Computed values

According to MACE-MPA-0+D3(BJ) (machine-learned potential), the wolframite-type InO4Ta(001) surface (10.3 Å film) has a surface energy of 1.5 J/m2.
According to HSE06, the (110) surface of LaTeO4F (C2/m) (11.8 Å film) has an ionization energy of 10.0 eV.
According to LDA, the IrMo(110) surface (P4/mmm) (9.7 Å film) has a density of states within about 0.2 eV of the Fermi level of 1.014 states/eV per atom.
According to HSE06, CGe5Si5Sn (Cm) has a density of states within about 0.4 eV of the Fermi level of 0.061 states/eV per atom.
At the GGA-PBEsol level, the AlBaInTe4(101) surface (P4/nbm) (8.1 Å film) shows a surface energy of 0.5 J/m2.
At the r²SCAN level, the (110) surface of MnCo2Al (Fm-3m) (9.9 Å film) shows a work function of 4.7 eV.
At the r²SCAN+rVV10 level, CdPb6Te7 (I4/mmm) shows a calculated widest gap near the Fermi level of 0.574 eV and a calculated gap between filled and empty levels of 0.574 eV.
According to r²SCAN, the neutral point defect V_Au (site 1 of 3) in Au4Ba2Ge3Zn (P-4m2) (30-atom cell, from the pure elements) has a formation energy of 0.8 eV.
At the r²SCAN level, a neutral Sc vacancy in Sc3GaO (P63/mmc) (30-atom cell) shows a density of states within about 0.4 eV of the Fermi level of 0.717 states/eV per atom.
At the MACE-MPA-0 (machine-learned potential) level, Nb4Co4Si3Ge (P-43m) shows a volume of 15 Å³/atom.
According to GGA-PBEsol, As substituting for P (site 1 of 4) in Al5P4Sb (R3m) (1 in 12) has a density of states within about 0.4 eV of the Fermi level of 0.059 states/eV per atom.
At the r²SCAN level, the point defect Ni_Mn (site 2 of 3) in CrMn4O8 (C2/m) (1 in 8) (remark: not the ground state) shows a substitution energy of 1.9 eV.
At the r²SCAN+rVV10 level, Co12HfSi8Ti (P-6m2) shows a density of states within about 0.4 eV of the Fermi level of 0.629 states/eV per atom.
According to r²SCAN, the Hf5N2Zr2(010) surface (C2/m) (4.4 Å film) has a mean distance to the nearest neighbour of 2.252 Å, a distance between the film's outermost nuclei of 2.600 Å and a shortest distance between two atoms of 2.238 Å.
According to PBEsol+U, Ag2Cl6MnPb (R-3) has a net magnetic moment of 0.5 μB/atom.
According to TASK, Ba3O4Sr (Cmmm) has a hole mass (harmonic mean over directions) of 0.974 m_e.
At the r²SCAN level, the point defect C_N (site 1 of 7) in Cr3N7Ti2Zr2 (R3m) (14.3% C) shows a lattice constant a of 3.077 Å, a lattice constant c of 51.79 Å, a mean distance from the doped site to its 6 nearest neighbours of 2.154 Å and a change in volume per atom of 1.160 %.
According to optB88-vdW, the LiO3(010) surface (Imm2) (12.4 Å film) (remark: doubtful: it includes the strain energy of another functional's geometry) has a surface energy of 0.7 J/m2.
At the HSE06 level, the point defect Se_S in galena (PbS) (Fm-3m) (3.7% Se) shows a calculated widest gap near the Fermi level of 0.857 eV and a calculated gap between filled and empty levels of 0.857 eV. Experimentally, undoped PbS (Fm-3m) has a band gap of 0.41 eV (powder, diffuse reflectance).
At the r²SCAN+D3(BJ) level, NbTe8Zr3 (R-3m) shows a volume of 31 Å³/atom.
At the GGA-PBEsol level, the neutral point defect V_Ba (18-fold site) in Ag8Ba3Ga3 (P-1) (28-atom cell) shows a density of states within about 0.4 eV of the Fermi level of 0.454 states/eV per atom.
At the HSEsol level, a sheet of MoS4W (Pc) (1 layer) shows an ionization energy of 6.3 eV.
At the HSE06 level, the point defect Mg_Bi in Bi2O6Sr (P-31m) (1 in 6) shows a lattice constant a of 5.494 Å, a lattice constant c of 5.362 Å, a mean distance from the doped site to its 6 nearest neighbours of 2.016 Å and a change in volume per atom of -2.241 %.
According to r²SCAN, the Mo4NbTa2W2(100) surface (C2/m) (19.3 Å film) has a work function of 4.3 eV.